crystal & space group & case & lab value & method & remark & net magnetization [μ_B/atom] \\
\hline
CrRhAs & P-62m & spins parallel & - & SOGGA11 & - & 1.23 \\
Co₂FeB₂ & #127 & - & - & OFR2 & - & 0.64 \\
CrFe5Al2 & I4/mmm & - & - & DFT-LDA & - & 0.44 \\
MgMnCu₄Zn₂ & #123 & +3% biaxial strain in the (100) plane, other dimensions held & - & GGA-PBEsol & - & 0.00 \\
GeCu₂O₄ & #15 & -1% biaxial strain in the (110) plane & - & GGA-PBEsol & doubtful: it relaxed to a cell whose proportions differ from the given one's by over 8% & 0.00 \\
HfTaV₂O₆ & #146 & at 20 GPa & - & HSE & - & 0.10 \\
Li₂GaMnSe₄ & #10 & spins alternating (010) planes & - & DFT-LDA & - & 0.00 \\
Co₂Pd₆Ni & #69 & +0.75% biaxial strain in the (001) plane & - & r²SCAN & - & 0.77 \\
CrNi₃ & #47 & +1% biaxial strain in the (001) plane & - & optB86b-vdW & - & 0.00 \\
manganese mononitride (MnN) & #139 & +1% biaxial strain in the (001) plane & - & HSE & - & 0.00 \\
Ni₁₀HgAu & #12 & +4.5% shear strain between [010] and [100] & - & r²SCAN & - & 0.56 \\
Co₅Pd & #164 & on the lattice of Ir5Pd & - & r²SCAN & - & 1.68 \\
Fe₅PtPdNi & #38 & - & - & r²SCAN & - & 1.99 \\
Mn₂PtPd & #47 & - & - & N12 & not the ground state & 2.11 \\
HfMnCoRh & F-43m & - & - & rMS-RPBEl & - & 1.29 \\
MnIr₃O₈ & #166 & -1% uniaxial strain along [11-20] & - & rev-vdW-DF2+SOC & - & 0.20 \\
Zr2CrMnCo2 & Cmcm & -3% biaxial strain in the (100) plane & - & HSEsol & - & 0.82 \\
FePt2Pd6 & C2/m & +1.5% shear strain between [001] and [010] & - & HSE & - & 0.73 \\
CrCo₂Ge & #225 & -4.5% biaxial strain in the (110) plane & - & MS2 & - & 1.00 \\
ordered WVSe₁.₅Te₂.₅ & #156 & - & - & HSEsol & - & 0.17 \\
dicobalt silicide (Co₂Si) & #225 & - & - & HSE & - & 0.20 \\
WRhCoCu & #216 & - & - & WC & doubtful & 0.18 \\
UIr₃B₂ & #191 & +0.5% uniaxial strain along [0001] & - & PBEsol+SOC & - & 0.26 \\
GdMn₂Si₂ & #139 & +0.8% biaxial strain in the (001) plane & unstrained GdMn2Si2 (ThCr2Si2 type, I4/mmm): saturation moment per atom = 0.874 μB (powder, 4.2 K, at 20 kOe, Faraday method) & r²SCAN & - & 2.38 \\
CoCuAl2 & P4/mmm & - & - & DFT-LDA & - & 0.02 \\
NbMoTi₂O₈ & #21 & -1.5% biaxial strain in the (001) plane & - & r²SCAN & - & 0.25 \\
V2Se3 & P-31c & on the lattice of Cr2Se3 & - & HSE & - & 0.80 \\
NbMnNiAl & F-43m & on the lattice of NbMnIrAl & - & r²SCAN & - & 0.72 \\
Sr₂UCu₂S₅ & #12 & +2% uniaxial strain along [001] & - & PBEsol+SOC & - & 0.17 \\
CrN & I4/mmm & -3% uniaxial strain along [100] & - & HSE & - & 0.00 \\
Heusler NbCo2Al & Fm-3m & - & saturation moment per atom = 0.3375 μB & PBEsol+SOC & doubtful: the smearing may have much effect on the result & 0.50 \\
MnFe2PdNi2 & Pmmm & - & - & BEEF-vdW & - & 0.00 \\